Mo2InKO8 [P-3m1] by GGA-PBEsol -> volume 17.8 Å³ per atom [observed: Mo2InKO8 (Pnma): volume 15.81 Å³/atom (diffraction)]